Within DFT (r2SCAN), Cu4SnP10 (R3m, #160) is found to have a calculated band gap of 0.40 eV.
K2PdCl4 (P4/mmm, #123) (-0.75% biaxial strain in the (001) plane) was studied in DFT (PBEsol), where its volume equals 28.2 Å³/atom. Experiment gives unstrained K2PdCl4 (P4/mmm) a volume of 28.77 Å³/atom (diffraction).
SnSSe (P63mc, #186) was studied in PET-OMat-S+D3(BJ) (machine-learned potential), where its volume equals 24.2 Å³/atom.
Within DFT (PBE), ordered Hf1.5Zr0.5N (Amm2, #38) is found to have a longest distance from N to its first shell of neighbours of 2.282 Å.
LiGdF4 (Cmcm, #63) was studied in PBE+U, where its formation energy equals -3.99 eV/atom.
B2 CoFe (Pm-3m) (at 1.5 GPa) was studied in DFT (PBE), where its calculated band gap equals 0.00 eV. In the lab, CoFe (phase not stated) at ambient pressure shows a band gap of 0 eV (metallic, no gap).
ordered Sr0.5Ca0.5CO3 (Pmc21, #26) (+2.25% biaxial strain in the (001) plane) was studied in DFT (PBE) (remark: doubtful), where its hole mass (harmonic mean over directions) equals 3.947 m_e.
NaScHf2O6 (I-42m, #121) (at 16 GPa) was studied in DFT (PBE), where its hole mass (harmonic mean over directions) equals 1.199 m_e.
Within DFT (PBE), ordered Mg0.5Cd0.25Zn0.25Se (Pm, #6) (-1% uniaxial strain along [100]) is found to have a calculated smallest direct gap of 1.537 eV.
Within PW91, ordered Cd0.25Zn0.75O (Amm2, #38) is found to have a hole mass (harmonic mean over directions) of 0.249 m_e.
Within rev-vdW-DF2, ordered MoSe0.5Te1.5 (Pm, #6) (+1% biaxial strain in the (001) plane) is found to have a volume of 24.5 Å³/atom.
In3P2As (Imm2, #44) was studied in r²SCAN+D3(BJ)-ATM (remark: doubtful), where its static dielectric constant equals 13.4.
Within MACE-MPA-0 (machine-learned potential), ordered Si0.5Sn0.5 (C2/c, #15) (-1% biaxial strain in the (001) plane) (remark: without LO-TO splitting) is found to have a highest zone-center phonon of 394 cm-1.
Within DFT (PBE), wurtzite CdS (P63mc, #186) is found to have a calculated smallest direct gap of 1.111 eV. Measurements on it find a band gap of 2.4 eV (bulk).
Within DFT (PBEsol), Ru (Fm-3m) is found to have a bulk modulus of 342 GPa. Experiment gives Ru (hcp, P63/mmc) a bulk modulus of 348 GPa (powder, 300 K, diamond-anvil cell x-ray diffraction).
An ultrathin sheet of ordered PbSnI3.5Br0.5 (+1% biaxial strain in its plane) was studied in DFT (r2SCAN) (remark: doubtful), where its electron affinity equals 3.96 eV.
Within HSE06@PBE, CaAl2ZrO6 (P4/mmm, #123) is found to have a calculated band gap of 3.68 eV.
Within MACE-MPA-0 (machine-learned potential), SrPbZr2O6 (I-42m, #121) (+3% biaxial strain in the (001) plane, other dimensions held) is found to have a lowest optical phonon at the zone centre (negative if imaginary) of -97.63 cm⁻¹.
h-BN (P63/mmc, #194) (at 3 GPa) was studied in HSE06@PBE, where its calculated band gap equals 4.49 eV. Measurements on BN (hexagonal, P63/mmc) at ambient pressure find a band gap of 5.8 eV (direct).
Er4EuRh6Sn18 (F-43m, #216) was studied in PBE+U, where its lattice constant a equals 14.01 Å.
Within DFT (PBEsol), ordered ZnS0.6Se0.4 (R3m, #160) (+1.5% shear strain between [11-20] and [1-100]) is found to have a mean distance to the nearest neighbour of 2.349 Å, a shortest distance from S to its first shell of neighbours of 2.315 Å and a longest distance from S to its first shell of neighbours of 2.354 Å.
Within rVV10, Ge2Sc2Te5 (P-3m1, #164) is found to have an electron effective mass of 0.52 m_e.
B2 TlCl was studied in DFT (r2SCAN), where its volume equals 28.2 Å³/atom. Experimentally, it has a volume of 29.68 Å³/atom (diffraction).
Ba3TaTi2O9 (P4/mmm, #123) was studied in SevenNet-l3i5 (machine-learned potential), where its lowest optical phonon at the zone centre (negative if imaginary) equals 60.97 cm⁻¹.
Within PBE+D3(BJ), NbSSe (R3m, #160) is found to have a density of 5.736 g/cm³, a mean distance to the nearest neighbour of 2.505 Å, a lattice constant a of 3.360 Å, a lattice constant c of 18.12 Å and a mean distance from the Nb site to its 6 nearest neighbours of 2.530 Å.
Ti4CoAlN2 (P-6m2, #187) (+3% uniaxial strain along [0001]) was studied in WC, where its density of states within about 0.2 eV of the Fermi level equals 0.768 states/eV per atom, its energy relative to the unstrained cell equals 9.621 meV/atom and its uniaxial stress, positive in tension equals 8.230 GPa.
Within DFT (PBE), Zn3SeTe2 (Cmc21, #36) (+4.5% biaxial strain in the (001) plane) (remark: doubtful) is found to have an energy relative to the unstrained cell of 30.24 meV/atom.
Within DFT (PBE), B2 FeRh (-3% biaxial strain in the (001) plane) is found to have a density of states within about 0.2 eV of the Fermi level of 0.993 states/eV per atom, a mean Fermi velocity of 3.081 10⁵ m/s, a spin polarisation near the Fermi level of -73.26 % and a largest spin moment on one atom of 3.094 μB. As measured, unstrained FeRh (CsCl type, Pm-3m) has an ordered moment of 3.17 μB (for Fe, ferromagnetic state above 320 K, near-equiatomic).
SnPbGeSi3N8 (Pm, #6) (+1% biaxial strain in the (001) plane) was studied in DFT (PBE), where its energy relative to the unstrained cell equals 1.587 meV/atom and its mean in-plane stress, positive in tension equals 2.095 GPa.
Within MACE-MPA-0 (machine-learned potential), Cs2HgBiCl6 (P4/mmm, #123) is found to have a bulk modulus of 21 GPa.
Within DFT (r2SCAN), ordered Cd0.2Mg0.8O (I-4m2, #119) (+1.6% biaxial strain in the (001) plane, other dimensions held) (remark: doubtful) is found to have a hole mass (harmonic mean over directions) of 1.621 m_e.
IrCo3 (P-6m2, #187) (+2% biaxial strain in the (0001) plane, other dimensions held) was studied in PET-OMat-S (machine-learned potential), where its energy relative to the unstrained cell equals 15.27 meV/atom and its mean in-plane stress, positive in tension equals 9.633 GPa.